Calculated properties

TaNbN [P4/nmm] (uniaxial [110] strain of -1.6%) was studied in DFT (PBEsol), where its mean strain normal to the load axis equals 0.484 %.

Sn4GeS5Se5 [P3m1] (-4.5% (0001) biaxial strain) was studied in PET-OMat-S+D3(BJ) (machine-learned potential), where its volume per atom equals 22.5 Å^3/atom.

Sr2HfTiO6 [Amm2] (-1% (001) biaxial strain) was studied in DFT (PBEsol), where its longest Ti–X distance (X = first-shell neighbor) equals 1.901 Å and its out-of-plane strain ε_⊥ for the (001) orientation equals 0.808 %.

rock-salt CsF was studied in DFT (PBEsol), where its volume per atom equals 26.4 Å^3/atom. Measurements on it find a volume of 27.11 Å³/atom (diffraction).

Within DFT-LDA, LiMn2S4 [I41/amd] (cell parameters taken from LiMn2Se4) is found to have a maximum local spin moment of 3.282 μB.

KBiO3 [R-3c] was studied in PBE0@PBE (remark: doubtful: the step to a band edge, which was taken from another method's bands, may not hold here), where its calculated lowest direct bandgap equals 1.124 eV.

TiVO4 [Cmmm] (-1.6% (100) biaxial strain) was studied in PBE+U, where its DOS near E_F (about ±0.2 eV) equals 0.368 states/eV per atom, its spin polarization around the Fermi energy equals 100 % and its maximum local spin moment equals 1.055 μB.

Within GFN1-xTB (tight binding), delta-VN (remark: doubtful: the cell's symmetry or starting geometry may have kept it from a lower structure) is found to have a bulk modulus of 160 GPa. Experimentally, VN (Fm-3m) has a bulk modulus of 268 GPa (single crystal, film, Voigt-Reuss-Hill average of measured single-crystal elastic constants).

Within DFT (PBE), MgVPCl [P4/mmm] (-0.75% biaxial strain in the (001) plane) is found to have a unit cell dimension a of 3.697 Å, a c of 5.125 Å, a mass density of 3.358 g/cm^3, a mean nearest-neighbour (NN) spacing of 2.563 Å, a minimum first-shell coordination distance d_min of Cl of 2.563 Å and a longest Cl–X distance (X = first-shell neighbor) of 2.614 Å.

Within SevenNet-l3i5 (machine-learned potential), GeSb2Te4 [I-4m2] is found to have a volume per atom of 32.4 Å^3/atom.

Within DFT (PBEsol), NbZrSi2O8 [I-4] (remark: doubtful: it includes the strain energy of another functional's geometry) is found to have an E_f of -2.84 eV/atom.

Within PBE+D3(BJ), WMo2VS8 [Pmm2] (-0.75% (100) biaxial strain) is found to have a DOS near E_F (about ±0.4 eV) of 0.244 states/eV per atom, a strain energy E_s of 1.111 meV per atom and an avg. in-plane stress (+ = tension) of -1.186 GPa.

Within DFT-LDA, Ru5Pt3Ni2 [P2/m] (remark: doubtful) is found to have an E_f of 0.12 eV/atom.

Within DFT (PBEsol), CaLaSn6 [P4/mmm] is found to have a unit cell dimension a of 4.716 Å, a c of 9.394 Å, a mass density of 7.084 g/cm^3, a mean nearest-neighbour (NN) spacing of 3.307 Å, a minimum first-shell coordination distance d_min of Ca of 3.298 Å and a longest Ca–X distance (X = first-shell neighbor) of 3.335 Å.

NaFeSn2O6 [C2/c] (non-spin-polarized) was studied in rSCAN (remark: doubtful: it includes the strain energy of another functional's geometry), where its ΔE relative to the FM-initialized calculation equals 1448 meV per Fe atom.

GeSi7C8 [P3m1] was studied in rVV10 (remark: doubtful: the result may have an error that comes from the set-up or the analysis), where its m_e* equals 0.38 m0.

Within PET-OMAD-S+D3(BJ) (machine-learned potential), Cu2Ga2S3Se [C2] is found to have a bulk modulus of 86 GPa.

Within HSE06 hybrid DFT, Sr2TiMnO6 [Fm-3m] (remark: not the ground state) is found to have a magnetic moment per atom of 0.30 μ_B/atom.

Cd4BeZnSe2Te4 [P3m1] was studied in PET-OMAD-S (machine-learned potential), where its elastic tensor component C44 equals 14.58 GPa.

SrSnZr2O6 [Pmm2] was studied in MACE-MPA-0 (machine-learned potential), where its G_VRH equals 50.42 GPa and its isotropic Young's modulus in the Voigt–Reuss–Hill (VRH) scheme equals 132.6 GPa.

RuPd2NiGe2 [P-4m2] (+0.5% biaxial strain in the (001) plane) was studied in PET-MAD-S 1.6 (machine-learned potential), where its volume per atom equals 14.5 Å^3/atom.

K5NaS3 [P-62m] was studied in SevenNet-0 (machine-learned potential), where its minimum optical phonon frequency ω_min at the Γ point (imaginary modes negative) equals -43.71 cm-1.

Within LAK, B2 LiAu (remark: doubtful) is found to have a ⟨v_F⟩ of 9.907 10⁵ m/s.

TiMoSi2 [Pmmm] was studied in PET-MAD-S 1.6 (machine-learned potential) (remark: without LO-TO splitting), where its highest-frequency Γ mode without LO–TO splitting equals 418 cm-1.

SbVBr8 [P2] (-1.5% (010) biaxial strain) was studied in SevenNet-l3i5+D3(BJ) (machine-learned potential), where its strain energy E_s equals 0.796 meV per atom and its avg. in-plane stress (+ = tension) equals -0.288 GPa.

Within PET-OMAD-S (machine-learned potential), Cu5AuSn2 [Amm2] is found to have an E_f of -0.02 eV/atom.

Ta2O5 [Pmmn] (-1% (010) biaxial strain) was studied in MACE-MPA-0+D3(BJ) (machine-learned potential), where its volume per atom equals 13.9 Å^3/atom. In experiments on unstrained Ta2O5 (Pmmm), the volume is 12.73 Å³/atom (diffraction).

TaP [P-6m2] was studied in PET-OMat-S (machine-learned potential), where its bulk modulus equals 197 GPa. Measurements on TaP (I41md) find a bulk modulus of 225 GPa (synchrotron XRD in a diamond anvil cell).

Within SevenNet-l3i5 (machine-learned potential), CdGa2SnO6 [P-6m2] is found to have an E_f of -1.19 eV/atom.

FeNiCl4 [Cmmm] was studied in DFT (PBEsol), where its calculated band gap equals 0.00 eV.

MnPtGa [F-43m] (cell parameters taken from MnPtSb) was studied in r2SCAN meta-GGA (remark: without LO-TO splitting), where its highest-frequency Γ mode without LO–TO splitting equals 166 cm-1.

berndtite (SnS2) [P-3m1] (uniaxial [11-20] strain of -1%) was studied in PBE+rVV10L, where its volume per atom equals 23.5 Å^3/atom.